| Crystal | Space group | System | Method | Remark | Result | experimental value |
|---|---|---|---|---|---|---|
| Nb$_4$TaP$_5$ | P$\bar{6}$m2, hexagonal | -1% (0001) biaxial strain | DFT-PBE | - | energy relative to the unstrained cell 3.161 meV/atom; mean in-plane stress, positive in tension -3.076 GPa | - |
| SnTiPb$_2$O$_6$ | Amm2, orthorhombic | - | LDA+U | - | volume 13 Å³/atom | - |
| GaAgCs$_2$F$_6$ | Fm$\bar{3}$m, cubic | - | MACE-MPA-0 (machine-learned potential) | - | shear modulus (Hill average) 10.20 GPa; Young's modulus (Hill average) 28.09 GPa; elastic constant C11 44.08 GPa; elastic constant C12 34.66 GPa; elastic constant C44 17.01 GPa; Poisson's ratio (Hill average) 0.376 | - |
| CdZnSe2 | P-4m2 | - | GW (G0W0@PBE) | - | theoretical smallest direct gap 1.389 eV | CdZnSe2 (alloy, F-43m): band gap = 2.1 eV (experimental value quoted from Adachi's 2009 compilation) |
| rock-salt PbSe | Fm-3m | -0.8% uniaxial strain along [110] | DFT-PBEsol | without LO-TO splitting | top optical phonon 54 cm-1 | unstrained PbSe (NaCl type, Fm-3m): zone-centre TO phonon = 44 cm⁻¹ (77 K) |
| GeSiO$_4$ | C2, monoclinic | - | DFT-PBE | - | mean distance from the Ge site to its 4 nearest neighbours 1.763 Å | - |
| VTiTa$_2$C$_4$ | P2/m, monoclinic | +2% (001) biaxial strain | LDA (VWN) | - | density of states within about 0.2 eV of the Fermi level 0.418 states/eV per atom | - |
| KNbS3 | R3m | - | DFT-PBEsol | - | energy of formation -1.0 eV/atom | - |
| AlFe$_2$Co$_4$Ge | P4/nmm, tetragonal | - | DFT-PBE | - | theoretical band gap 0.0 eV | - |
| GaTe | - | two-dimensional (2D) nanosheet | PET-OMAD-S (machine-learned potential) | - | mean in-plane Young's modulus of the sheet 54.48 N/m | - |
| RbF | P6$_3$/mmc, hexagonal | - | MACE-MPA-0 (machine-learned potential) | - | bulk modulus 24 GPa | RbF (rocksalt, Fm-3m): bulk modulus = 26.2 GPa (293 K) |
| Al2PSb | R3m | at 8 GPa | DFT (r2SCAN) | - | change in volume -9.165 % | - |